DFT results

compound, space group, system, functional, remark, result, observed
orthorhombic barium zinc fluoride(010) surface, Cmc2_1, 7.3 Å thick layer, r2SCAN+D3(BJ)-ATM, -, E_vac − E_CBM 2.24 eV, -
alpha-PtO2, P-3m1, "sheet, 1 layer", r2SCAN, -, calculated E_g (direct) 2.521 eV, -
rhombohedral Sn2CGe(11-20) surface, R3m, 7.7 Å thick layer, LDA, -, ionization potential (IP) 4.43 eV, -
orthorhombic HfMoN2 (hafnium molybdenum nitride), Pnnm, -, LDA, -, DOS within ~0.2 eV of E_F 0.417 states/eV per atom, -
wurtzite cadmium selenide, P6_3mc, "I at the Se position, doped with 12.5% iodine", PBE, -, a 4.469 Å; length of lattice vector c 7.320 Å; average bond length at the dopant site (4 nearest neighbors) 3.068 Å; volume change per atom 6.059 %, -
trigonal Pb2SnS2Te(11-20) surface, P3m1, 6.5 Å thick layer, PBE, -, ionization potential (IP) 4.41 eV, -
orthorhombic Ga2AlAs3 (gallium aluminum arsenide), Imm2, "(010) surface, 12.1 Å thick layer", r2SCAN+D4, -, ionization potential (IP) 5.36 eV, -
m-zirconia(010) surface, -, 5.2 Å thick layer, PBE0@PBE, -, E_vac − E_CBM 0.98 eV, ZrO2 (phase not stated): electron affinity 2.4 eV
L21 LuCu2In, -, -, PBE, -, atomic volume 17.7 Å3/atom, volume 17.24 Å³/atom (diffraction)
tetragonal dinickel boride(101) surface, I4/mcm, 8.0 Å thick layer, PBEsol, -, electron work function 4.96 eV, -
trigonal ordered Mo0.5W0.5Se2, P-3m1, "As at the Se position (site 2 of 4), on 1 of 24 sublattice sites", PBE+D3(BJ), -, a 3.284 Å; length of lattice vector c 25.29 Å; average bond length at the dopant site (3 nearest neighbors) 2.540 Å; volume change per atom -0.576 %, -
B1 aluminum nitride, -, -, PBEsol, -, a 4.045 Å; density 4.113 g/cm³; mean nearest-neighbour distance 2.023 Å; shortest interatomic distance d_min 2.023 Å, "a = 4.043 Å (rock salt (B1)); AlN (2H, P63mc): density 3.26 g/cm³"
Li5TlIn, R3m, "(11-20) surface, 4.6 Å film", WC, doubtful, DOS within ~0.2 eV of E_F 0.459 states/eV per atom, -
hexagonal tin carbide, P6_3mc, "N at the C position (site 2 of 2), doped with 6.25% nitrogen", PBEsol, -, a 3.559 Å; length of lattice vector c 11.64 Å; average bond length at the dopant site (4 nearest neighbors) 2.199 Å; volume change per atom 0.251 %, -
monoclinic ordered Zn0.75Cd0.25S0.5Se0.5, Pm, -, PBE, -, electron band mass 0.11 m0, -
NbW3S4Se4, Cm, "sheet, 2 layers", r2SCAN+D3(BJ), -, mean nearest-neighbour distance 2.451 Å; geometric thickness (center to center of the outermost atoms) 9.739 Å; avg. interlayer spacing 6.305 Å, -